Computed values

LiBaBi (P63/mmc), S substituting for Bi, 1 in 8; DFT (r2SCAN); calculated largest energy gap near the Fermi level 1.022 eV; calculated HOMO-LUMO gap 0.000 eV
In2Ga4As3Sb3 (P31m), Al on the In site, 1 of 6 replaced; hybrid DFT (HSE06); calculated largest energy gap near the Fermi level 0.341 eV; calculated HOMO-LUMO gap 0.341 eV
Hf2ZrTiS8 (P3m1), neutral S vacancy defect (site 6 of 8), simulation box of 36 atoms; DD-RSH-CAM (remark: doubtful); calculated largest energy gap near the Fermi level 0.994 eV
MgCdZn4Te6 (Pmm2), neutral Te vacancy (site 5 of 6), 24-atom cell; WC; calculated largest energy gap near the Fermi level 1.250 eV; calculated HOMO-LUMO gap 1.250 eV
Mg2MnSe3 (Cm), neutral Mg vacancy defect, simulation box of 30 atoms; DD-r2SCANH (remark: not the ground state); calculated largest energy gap near the Fermi level 2.384 eV; total magnetic moment per cell 23 μB; highest spin magnetic moment among all atomic sites 4.471 μB
black P (Cmce); LC-ωPBE; calculated largest energy gap near the Fermi level 4.705 eV; calculated HOMO-LUMO gap 4.705 eV [experimental value: band gap = 0.29 eV (black phosphorus (orthorhombic layered), 2 K, photoluminescence)]
NiTa2O6 (P42/mnm), Hf on the Ni site, 1 of 4 replaced; hybrid DFT (HSE06); calculated largest energy gap near the Fermi level 3.145 eV; calculated HOMO-LUMO gap 0.000 eV; total magnetic moment per cell 4 μB; highest spin magnetic moment among all atomic sites 1.595 μB
chalcopyrite AgGaTe2, Ni on the Ag site, 1 of 8 replaced; hybrid DFT (HSE06); calculated largest energy gap near the Fermi level 1.211 eV; calculated HOMO-LUMO gap 1.211 eV; total magnetic moment per cell 1 μB; highest spin magnetic moment among all atomic sites 0.934 μB [experimental value: undoped AgGaTe2 (chalcopyrite, I-42d): band gap = 1.32 eV (298 K, direct)]
scheelite-type ZrSiO4; N12; calculated largest energy gap near the Fermi level 4.266 eV; calculated HOMO-LUMO gap 4.266 eV [experimental value: ZrSiO4 (amorphous): band gap = 6.0 eV]
La2W2O9 (P-1), Lu on the W site (6-fold site), 1 of 4 replaced; DD-r2SCANH (remark: doubtful); calculated largest energy gap near the Fermi level 3.047 eV
Cs2SnBrI3 (Immm); DFT (PBEsol); calculated largest energy gap near the Fermi level 0.856 eV; calculated HOMO-LUMO gap 0.856 eV
CaTiO3 (Imma), neutral O vacancy defect (3-fold site), simulation box of 40 atoms; DD-r2SCANH (remark: doubtful: the moment doesn't fit the electron count, so bands are partly filled on this k-mesh); calculated largest energy gap near the Fermi level 2.828 eV; calculated HOMO-LUMO gap 0.000 eV; total magnetic moment per cell 1 μB; highest spin magnetic moment among all atomic sites 0.087 μB [experimental value: undoped CaTiO3 (perovskite, Pnma): band gap = 3.56 eV]